{"compound": "ordered HgS0.5Se0.5", "space_group": "No. 156", "method": "MACE-MPA-0 (machine-learned potential)", "stiffness matrix element C44 [GPa]": 10.98}
{"compound": "AlAsGaSb", "space_group": "No. 156", "method": "GGA-PBE", "remark": "without LO-TO splitting", "top zone-centre optical mode [cm^-1]": 342}
{"compound": "Al4Se3S", "space_group": "P3m1", "method": "PBE+D3(BJ)", "bulk modulus K [GPa]": 32}
{"compound": "GeMg2O6Si", "space_group": "No. 146", "system": "biaxial ε_∥ = -2.4%, (0001) plane", "method": "MACE-MPA-0+D3(BJ) (machine-learned potential)", "strain energy [meV/atom]": 16.82, "average in-plane stress (σ_xx + σ_yy)/2 (tensile > 0) [GPa]": -12.39}
{"compound": "hafnium platinum silicide (HfPtSi2)", "space_group": "No. 47", "method": "SCAN", "DOS within ~0.2 eV of E_F [states/eV per atom]": 0.478, "mean carrier speed at the Fermi energy [10⁵ m/s]": 6.036}
{"compound": "ordered Co2In0.5Ga0.5", "space_group": "No. 187", "method": "LDA", "remark": "doubtful", "net magnetic moment μ [Bohr magnetons per atom]": 0.6}
{"compound": "lanthanum iridium silicide (LaIrSi3)", "space_group": "No. 107", "system": "-3% (001) biaxial strain, out-of-plane dimension fixed", "method": "PET-OMat-S (machine-learned potential)", "lowest optical phonon frequency at Γ (imaginary shown as negative) [cm^-1]": 123.6}
{"compound": "ordered Zn0.25Cd0.75Se", "space_group": "No. 121", "method": "CHGNet 0.3.0+D3(BJ) (machine-learned potential)", "atomic volume [A^3/atom]": 25}
{"compound": "Au", "space_group": "Im-3m", "method": "AM05", "DOS within ~0.2 eV of E_F [states/eV per atom]": 0.280, "mean carrier speed at the Fermi energy [10⁵ m/s]": 14.10, "stiffness matrix element C11 [GPa]": 163.5, "stiffness matrix element C12 [GPa]": 172.9, "stiffness matrix element C44 [GPa]": 73.59}
{"compound": "L10 PtFe", "space_group": "P4/mmm", "lab value": "net moment 1.7 μB/atom", "method": "GGA-PBE", "net magnetic moment μ [Bohr magnetons per atom]": 1.6}
{"compound": "Co5Ge2Si3", "space_group": "C2/m", "system": "+0.75% biaxial strain in the (001) plane", "method": "GGA-PBEsol", "DOS within ~0.2 eV of E_F [states/eV per atom]": 0.542, "degree of spin polarisation around E_F [%]": 1.48, "largest local spin magnetic moment μ_spin [Bohr magnetons]": 0.567, "strain energy [meV/atom]": 0.643, "average in-plane stress (σ_xx + σ_yy)/2 (tensile > 0) [GPa]": 1.404}
{"compound": "indium gallium aluminum sulfide (In2GaAlS6)", "space_group": "No. 146", "method": "SevenNet-l3i5 (machine-learned potential)", "stiffness matrix element C11 [GPa]": 116.4, "stiffness matrix element C12 [GPa]": 72.35, "stiffness matrix element C13 [GPa]": 31.92, "stiffness matrix element C33 [GPa]": 88.10, "stiffness matrix element C44 [GPa]": 6.47}